According to r²SCAN, Ga2Al3N3P2 [R3m] has a formation energy of -0.7 eV atom⁻¹.
According to optB88-vdW, cubic perovskite barium titanium oxide (at 16 GPa) has an electron effective mass m* of 0.54 mₑ. In experiments on BaTiO3 (P4mm), the electron mass is 6.5 m_e (n-type).
At the PBEsol level, Al₂Cu₄Y [#139] (-1.2% biaxial strain in the (001) plane) shows a mean atomic volume of 14 Å³/atom.
According to r²SCAN, Zn₃Mg₂Se₃Te₂ [#8] (remark: doubtful) has a hole effective mass (harmonic mean over directions) of 0.368 mₑ.
According to PBEsol, Hg₂Sn₄S₃Te₃ [#6] (at 1 GPa) has an electron effective mass m* of 0.15 mₑ.
At the SevenNet-0 (machine-learned potential) level, Zn5In2Se8 [I-4m2] shows a lowest Γ-point phonon frequency excluding acoustic modes (imaginary reported as negative) of 44.13 1/cm.
According to SOGGA, Ni7Si [Fm-3m] (+2.4% uniaxial strain along [111], other dimensions held) has an electronic density of states near the Fermi level (within about 0.2 eV) of 1.311 states/eV per atom, a degree of spin polarisation around EF of -61.53 %, a maximum local spin moment of 0.541 μB, an energy relative to the unstrained structure of 7.255 meV/atom and a uniaxial tensile stress (negative in compression) of 9.458 GPa.
At the PBEsol level, AlFeV₇Ta₃ [#156] (on the lattice of Ta3Mn7FeAl) shows an electronic density of states near the Fermi level (within about 0.4 eV) of 0.873 states/eV per atom.
At the r2SCAN+rVV10 level, PtRhNiAl3 [P4mm] (+2.4% uniaxial strain along [110]) shows an electronic density of states near the Fermi level (within about 0.2 eV) of 0.424 states/eV per atom, an energy relative to the unstrained structure of 3.865 meV/atom and a uniaxial tensile stress (negative in compression) of 3.564 GPa.
At the PBEsol level, Tl₃Co₂Mn [#123] shows a mean atomic volume of 17 Å³/atom.
At the TM level, AuSrAs [#187] (+2.4% biaxial strain in the (0001) plane) shows an electronic density of states near the Fermi level (within about 0.2 eV) of 0.197 states/eV per atom, a ⟨vF⟩ of 3.793 10⁵ m/s, an energy relative to the unstrained structure of 15.47 meV/atom and a mean in-plane stress (negative in compression) of 4.099 GPa.
At the PET-OMat-S (machine-learned potential) level, Fe₇Ge [#139] shows a mean atomic volume of 12 Å³/atom.
According to vdW-DF-cx, MgMn5Se6 [P-62m] has a net magnetic moment μ of 2.1 μ_B/atom.
According to r2SCAN0, wurtzite MgTe [P63mc] (-1.5% uniaxial strain along [11-20]) has a theoretical direct gap Eg,dir of 4.374 eV, an energy relative to the unstrained structure of 0.885 meV/atom and a uniaxial tensile stress (negative in compression) of -0.605 GPa. When unstrained MgTe (β, wurtzite, P63mc) is measured, the band gap is 3.49 eV (direct).
At the rev-vdW-DF2 level, AlGaInTe₃ [#8] shows an electron effective mass m* of 0.22 mₑ.
At the LDA level, antimony selenobromide [#156] (P3m1 order with 12% unlike pairs) shows an electronic density of states near the Fermi level (within about 0.4 eV) of 0.394 states/eV per atom.
According to r2SCAN+D3(BJ), C₃H₃IO₂ [#64] (remark: doubtful) has a hole effective mass (harmonic mean over directions) of 3.548 mₑ.
At the LDA level, CoBa₄ [#43] shows a theoretical bandgap energy of 0.0 eV.
According to PBEsol, Bi₂SnHf₆ [#189] has an electronic density of states near the Fermi level (within about 0.2 eV) of 0.430 states/eV per atom.
According to HSE06, lead monoxide [#38] has a mean atomic volume of 27 Å³/atom. In the lab, PbO (P4/nmm) shows a volume of 19.64 Å³/atom (2 K, diffraction).
According to LAK, HfBi [P63/mmc] has a formation energy of 0.1 eV atom⁻¹.
According to PBEsol, wurtzite MgSe [P63mc] (-1.5% uniaxial strain along [1-100]) has an energy relative to the unstrained structure of 0.750 meV/atom and a uniaxial tensile stress (negative in compression) of -0.589 GPa.
According to PBEsol, ZnCuNiY [#160] (+1% uniaxial strain along [11-20]) has a mean atomic volume of 16 Å³/atom.
According to r2SCAN+rVV10+SOC, C₁₀H₁₄O₄Ni [#2] (remark: doubtful) has an electron effective mass m* of 7.28 mₑ.
At the SCAN+rVV10 level, C4Te6 [P21/c] (at 2 GPa) (remark: doubtful: the gap is so narrow that the bands may be crossed or inverted) shows a theoretical direct gap Eg,dir of 0.374 eV.
At the r²SCAN level, MnPd [P4/mmm] (+3% biaxial strain in the (001) plane, other dimensions held) (remark: not the ground state) shows an electronic density of states near the Fermi level (within about 0.2 eV) of 0.486 states/eV per atom, a ⟨vF⟩ of 6.282 10⁵ m/s, a degree of spin polarisation around EF of -36.03 %, a maximum local spin moment of 4.194 μB, an energy relative to the unstrained structure of 24.15 meV/atom and a mean in-plane stress (negative in compression) of 7.346 GPa. In the lab, unstrained MnPd (CuAuI type, P4/mmm) shows an ordered moment of 4.4 μB (for Mn, 298 K, neutron diffraction).
At the HSE06 level, HfCdF₆ [#148] shows a theoretical bandgap energy of 8.1 eV.
At the WC level, AlSc₃In₂N₆ [#6] shows a hole effective mass (harmonic mean over directions) of 0.437 mₑ.
At the vdW-DF3-opt1 level, Ni₂PdCu₅ [#139] shows an electronic density of states near the Fermi level (within about 0.2 eV) of 0.679 states/eV per atom.
At the DD-r2SCANH level, niningerite (magnesium sulphide) shows a theoretical direct gap Eg,dir of 5.822 eV.
At the OFR2 level, TaZrSe₂Te₂ [#164] (at 0.5 GPa) shows an electronic density of states near the Fermi level (within about 0.2 eV) of 0.478 states/eV per atom.
According to HISS, rubidium fluoride [#160] has a theoretical direct gap Eg,dir of 8.485 eV. Experiment gives RbF (cubic NaCl, Fm-3m) a band gap of 10.0 eV.